Calculated properties

According to DFT (PBEsol), NbMo₂ (P3̄m1, trigonal) has a formation energy of 0.30 eV per atom.

According to r2SCAN meta-GGA, SrPbTi₂O₆ (P4/mmm, tetragonal) (-3% strain applied along the [001] axis) (remark: doubtful) has an orientationally averaged effective hole mass (harmonic average) of 1.667 mₑ.

At the PBE+U level, Cs₂V₂Sb₂O₇ (P3̄m1, trigonal) shows a maximum spin magnetic moment on a single atom of 1.830 Bohr magnetons.

According to DFT (PBE), LiAgGa₂Si₂ (P3̄m1, trigonal) has a calculated bandgap energy of 0.00 eV.

According to DFT (PBEsol), MgCo₃Ni₃Sn₆ (Cmm2, orthorhombic) has a total magnetic moment per atom of 0.08 μB per atom.

At the PBE+D3(BJ) level, ZB indium phosphide shows a Poisson's ratio (Voigt–Reuss–Hill average) of 0.294, a calculated Vickers hardness (empirical relation) of 4.800 GPa, an isotropic aggregate VP of 4.782 km/s, a transverse acoustic velocity vT in polycrystalline form of 2.584 km/s and a θD from elastic constants of 292.0 K. Experimentally, it has a Poisson's ratio of 0.36, a microindentation hardness of 435 kgf/mm², a longitudinal speed of sound of 5.13 km/s, a transverse speed of sound of 3.1 km/s (zincblende, 300 K) and a Debye temperature of 321 K (zincblende, 0 K).

At the DFT-LDA level, In₂CS (P3m1, trigonal) (remark: without LO-TO splitting) shows a highest phonon wavenumber at q = 0 (without LO–TO splitting) of 546 1/cm.

According to PET-OMat-S (machine-learned potential), Cd3Mg3S5Se (P3m1) has a bulk modulus B0 of 52 GPa.

At the PBEsol+D3(BJ) level, GaAlP2 (P3m1) shows a V/N of 20.1 Å³/atom.

At the PBE+U level, Sr3MnSi2O8 (C2/c) shows a V/N of 13.7 Å³/atom.

According to SCAN, Sn2GePb (P3m1) (-2% uniaxial strain along [0001]) (remark: doubtful) has a strain energy of 3.330 meV atom⁻¹.

According to PBE+U, K₃NiCrO₄ (Cmcm, orthorhombic) has a maximum spin magnetic moment on a single atom of 2.860 Bohr magnetons.

At the DFT (PBEsol) level, full-Heusler Co₂FeAl shows a formation energy of -0.35 eV per atom. In the lab, Co2FeAl (alloy, Pm-3m) shows a formation enthalpy of -90 kJ/mol, or -0.2332 eV/atom (298 K, high-temperature direct synthesis calorimetry).

According to SevenNet-l3i5 (machine-learned potential), LiAuS₂ (C2/c, monoclinic) (remark: doubtful: it relaxed to a cell whose proportions differ from the given one's by over 8%) has a V/N of 18.8 Å³/atom.

According to r2SCAN meta-GGA, PdPt₃ (Pm3̄m, cubic) (+3.6% [110]/[001] shear strain) (remark: doubtful) has a mean Fermi speed of 2.944 10⁵ m/s.

At the r2SCAN meta-GGA level, LaAg₂In (Fm3̄m, cubic) (+1.5% (110) biaxial strain) shows a V/N of 23.6 Å³/atom. In experiments on unstrained LaAg2In (Fm-3m), the volume is 22.90 Å³/atom (diffraction).